Task: estimate the MACE-MPA-0 (machine-learned potential) result for TaZr3Ga2 [Fmm2, No. 42].
Answer: formation energy -0.38 eV atom⁻¹

Q: What does DFT (r2SCAN) give for SnSi2C [R3m, No. 160]?
A: The lattice parameter a is 3.697 Å, the c-axis lattice parameter is 18.28 Å, the density ρ is 4.302 g/cc, the average nearest-neighbor distance ⟨dNN⟩ is 2.087 Å and the mean Si NN distance is 2.100 Å.

Task: estimate the DFT (PBEsol) result for YCuSi [P-62m, No. 189].
Answer: formation energy -0.66 eV atom⁻¹

Q: What does hybrid DFT (HSE06) give for In2AsSb [P4/nmm, No. 129]?
A: The calculated E_gap is 0.00 eV.
Experiment gives InAs0.50Sb0.50 (alloy, zinc blende, F-43m) a band gap of 0.11 eV (film, 5 K, magneto-infrared transmission).

Q: What does N12 give for AlRhF6 [R-3, No. 148] (remark: doubtful)?
A: The electron effective mass m* is 5.34 mₑ.

Q: What does hybrid DFT (HSE06) give for SnNb2O6 [C2/c, No. 15]?
A: The calculated minimum vertical band gap is 2.652 eV.

Q: What does mBJ give for Mg8Sn3Ge [Pm-3m]?
A: The direction-averaged hole mass mh (harmonic mean) is 0.194 mₑ.

Q: What does rSCAN give for Mg3ZnSe2Te2 [R3m, No. 160] (remark: doubtful: it includes the strain energy of another functional's geometry)?
A: The formation energy is -1.12 eV atom⁻¹.

Task: estimate the MS-B86bl result for GdFe2 [F-43m, No. 216].
Answer: calculated E_gap 0.00 eV

Task: estimate the DFT (LDA) result for ScGaAu2O6 [P2/m].
Answer: direction-averaged hole mass mh (harmonic mean) 2.285 mₑ

Q: What does HSE06+D3(BJ) give for PdNiTe4 [P2/m, No. 10] (sheared by +2.25% between the [001] and [010] axes)?
A: The calculated E_gap is 0.00 eV.

Task: estimate the DFT (r2SCAN) result for RbScGeCl6 [P312] (remark: without LO-TO splitting).
Answer: highest phonon wavenumber at q = 0 (without LO–TO splitting) 305 cm^-1

Q: What does DFT (r2SCAN) give for Rb2HfCl6 [R-3]?
A: The mean clamped-ion dielectric constant is 2.766, the static refractive index n(0) averaged over directions is 1.663 and the Δn (ne − no) is 0.000.

Q: What does evGW0@r2SCAN give for HgSc2Se2Te2 [C2, No. 5] (at the lattice parameters of HgGa2Se2Te2)?
A: The calculated minimum vertical band gap is 2.622 eV.

Task: estimate the TASK result for Cs2SrMnI2Br4 [I4/mmm, No. 139].
Answer: largest single-site spin moment (m_max) 4.552 μB

Q: What does LAK give for Sn3S2Se4 [P-3m1] (remark: doubtful: it includes the strain energy of another functional's geometry)?
A: The formation energy is -0.38 eV atom⁻¹.

Task: estimate the optB88-vdW result for CaHf2Pt3 [P4/mmm, No. 123].
Answer: V/N 19.8 A^3/atom

Q: What does AM05 give for SrMoO4 [C2/c]?
A: The calculated E_gap is 2.82 eV.

Q: What does hybrid DFT (HSE06) give for Sc2GeC [R3m, No. 160]?
A: The formation energy is -0.73 eV atom⁻¹.

Task: estimate the DFT (r2SCAN) result for GaAl2Sb3 [I-4m2, No. 119].
Answer: density ρ 4.612 g/cc, average nearest-neighbor distance ⟨dNN⟩ 2.669 Å, lattice parameter a 4.366 Å, c-axis lattice parameter 18.47 Å and average nearest-neighbor distance at the 4-coordinate Sb site 2.671 Å

Task: estimate the MACE-MPA-0 (machine-learned potential) result for TiHf2V [F-43m].
Answer: formation energy 0.22 eV atom⁻¹

Q: What does MS-PBEl give for In4AsSb3 [R3m, No. 160]?
A: The DOS within ~0.2 eV of EF is 0.040 states/eV per atom.

Q: What does HISS give for Y2Sc2As3S [Cmmm, No. 65]?
A: The DOS within ~0.4 eV of EF is 0.210 states/eV per atom, the highest zone-center phonon frequency of the computed cell is 315.7 cm^-1 and the mixing enthalpy with respect to Cmmm Sc4As3S and Cmmm Y4As3S is 60.17 meV/atom.

Q: What does MS2 give for Co3PtSi4 [R3] (remark: doubtful: it includes the strain energy of another functional's geometry)?
A: The formation energy is -0.36 eV atom⁻¹.